DFT results

G0W0 from r2SCAN gives tetragonal Ag$_{2}$ZnSiO$_{4}$ [#82] a theoretical E$_{g}$^G₀W₀ of 2.39 eV.
DFT (r2SCAN) predicts that the (011) orthorhombic Sm$_{3}$Cu$_{4}$Ge$_{4}$ surface [#71] (remark: on (011), nearest to Ge and Sm) has a r2SCAN E$_{act}$ for surface dissociation of H$_{2}$ (gas-phase initial state) of 0.21 eV, a dissociation barrier of adsorbed H$_{2}$ (r2SCAN) of 0.42 eV, a H$_{2}$ dissociation TS energy (r2SCAN) of 0.21 eV and an energy of dissociatively adsorbed H$_{2}$ with adjacent fragments, using the r²SCAN functional of 0.06 eV.
DFT (r2SCAN) gives hexagonal BaAgSb [#194] a magnetization M of 0.00 Bohr magnetons per atom.
DFT (r2SCAN) predicts that the (001) surface of BaIr2Al2 [P4/nmm] has an electron work function of 2.00 eV.
HSE06+D3 predicts that monoclinic LuOAt [#12] has a volume per atom of 24.7 Å^3/atom.
DFT (r2SCAN) gives ZnGa8As9 [I-4m2] a crystallographic density D$_{x}$ of 5.28 g/cc, a ΔE vs. competing phases of 20 meV/atom, a cohesive energy (E$_{coh}$) of 3.19 eV/atom and a Fermi-level density of states of 0.20 per eV per atom.
r2SCAN+rVV10 gives PtBiSb [Pca21] a crystallographic density D$_{x}$ of 12.10 g/cc, a ΔE vs. competing phases of 11 meV/atom, a cohesive energy (E$_{coh}$) of 4.21 eV/atom and a Fermi-level density of states of 0.18 per eV per atom.
VASP (PBEsol with hybrid band edges) predicts that Si:Ga,Sn grown at 1200 °C with [Ga] = 10^20.16 cm⁻³ and [Sn] = 10^20.1 cm⁻³ (remark: in holes, at the solubility limit) has a log10 doping limit (cm⁻³) of 20.05.
DFT (r2SCAN) predicts that tetragonal Th$_{2}$UPt$_{7}$ [#139] has a crystallographic density D$_{x}$ of 17.37 g/cc, a ΔE vs. competing phases of 10 meV/atom, a cohesive energy (E$_{coh}$) of 6.85 eV/atom and a Fermi-level density of states of 0.30 per eV per atom.
DFT (r2SCAN) gives YCu4Al8 [I4/mmm] a volume per atom of 15.0 Å^3/atom.
Our DFT code (r2SCAN) gives 4H-SiC, doped with 10^18.8 cm⁻³ Al and 10^17.2 cm⁻³ Sn, grown at 1950 °C with anion share 0.5 and 10^−1 bar of hydrogen (remark: hydrogen from H2 or its compound with the anion, whichever gives it the lower chemical potential) a log10 of the hole concentration in cm⁻³ of 18.08, an E$_{A}$ − E$_{V}$ of 0.160 eV, a base-10 logarithm of the compensating charge per cubic centimeter of 13.65 and a thermodynamic supersaturation of 0.342 eV.
DFT (r2SCAN) gives the (0001) trigonal Ni$_{3}$Sb$_{2}$Se$_{2}$ surface [#164] (NSP calculation) a surface energy γ of 0.09 J/m2.
r2SCAN+rVV10 gives monoclinic Li$_{3}$SrAlS$_{4}$ [#11] a crystallographic density D$_{x}$ of 2.28 g/cc, a ΔE vs. competing phases of 68 meV/atom and a cohesive energy (E$_{coh}$) of 4.18 eV/atom.
HSE06 with PBE spin-orbit shift and PBE potential alignment gives the cation-first GaInP$_{2}$/Ga$_{4}$PAs$_{3}$ interface with Ga$_{4}$PAs$_{3}$ under +2.1% strain (remark: positive if it keeps its carrier in the second material) a valence band offset (VBO) of 0.265 eV and a CBO of 0.114 eV.
r2SCAN+rVV10 predicts that monoclinic Li$_{2}$TiCl$_{6}$ [#12] has a theoretical band gap E$_{g}$ of 2.39 eV.
band alignment (HSE06, as a correction to r2SCAN+rVV10) predicts that the (0001) trigonal SrCd$_{2}$Br$_{6}$ surface [#162] (against: CdTe) has a HSE06 conduction band offset relative to CdTe for the most stable surface of 0.30 eV, a HSE06 hole injection barrier from CdTe at the lowest-energy surface of 2.35 eV and a minimum band offset relative to CdTe (HSE06) of 0.30 eV.
r2SCAN+rVV10 gives monoclinic CsAlS$_{2}$ [#15] (anion: S) a reaction energy for hydrolysis to H$_{2}$S of -1.03 eV per H₂O.
PBE bands corrected to HSE06 with PBE electron-phonon scattering, in energy-diffusion and device equations predicts that a 20-µm-thick zinc-blende BP drift layer with a doping concentration of 2×10¹⁵ cm⁻³ has a breakdown voltage (BV) of 701 V and a critical field E$_{c}$ of 0.734 MV/cm.
VASP (PBEsol with hybrid band edges) gives germanium (dopant: gallium, concentration: 10^19.7 atoms/cm³, growth temperature: 800 °C) (remark: an upper limit) a base-10 logarithm of the compensating charge per cubic centimeter of 12.
DFT-PBE gives RbAuTe [P63/mmc] a magnetization M of 0.00 Bohr magnetons per atom.
DFT (r2SCAN) predicts that rhombohedral La$_{2}$N [#166] has a magnetization M of 0.26 Bohr magnetons per atom.
HSE (33% exact exchange) with Kumagai-Oba correction predicts that Zn-doped GaSb (10^20.18 cm⁻³) grown at 700 °C with an anion share of 0.6 has an E$_{A}$ − E$_{V}$ of 0.0106 eV.
VASP (PBEsol with hybrid band edges) gives Si with 20% Ge, doped with 10^19.15 cm⁻³ Ga and 10^19.1 cm⁻³ As, grown at 700 °C (remark: in holes, at the solubility limit) a log10 doping limit (cm⁻³) of 19.27.
DFT (r2SCAN) predicts that the (001) surface of YIr2Si2 [I4/mmm] has a surface energy γ of 1.69 J/m2.
DFT-PBE gives the (001) orthorhombic NbRh surface [#51] a surface energy γ of 2.21 J/m2.
PBEsol energies in the five-frequency model gives thallium in copper at 250°C an activation energy E$_{a}$ of the impurity diffusion coefficient of 1.77 eV.
HSE06, with the vacuum from r2SCAN+rVV10 predicts that the (001) tetragonal CdAl$_{2}$Te$_{4}$ surface [#121] has a HSE06 depth of the valence band maximum below the vacuum level of 5.24 eV and an EA (HSE06, most stable surface) of 3.04 eV.
In the lab, EuSe2 (tetragonal, I4/mcm) shows a saturation moment per atom of 2.333 μB (single crystal, in a saturating field, 2 K, isothermal magnetisation). DFT (r2SCAN) gives tetragonal EuSe$_{2}$ [#129] a magnetization M of 2.11 Bohr magnetons per atom.
r2SCAN+rVV10 gives the (0001) surface of LiTh2Te3 [P-3m1] an electron work function of 3.10 eV.
Our DFT code (PBEsol) gives InSe: monolayer InSe with 1 Au and 2 O added, and 1 Se removed, structure 1f8083 an E − E$_{start}$ of -2.63 eV.
r2SCAN+rVV10 gives Y2CuO2I3 [Pm] a magnetization M of 0.00 Bohr magnetons per atom.
DFT (r2SCAN) predicts that Ge: the Ge(001) surface with 3 P and 3 H added, structure bea7df has an E − E$_{start}$ of -0.26 eV.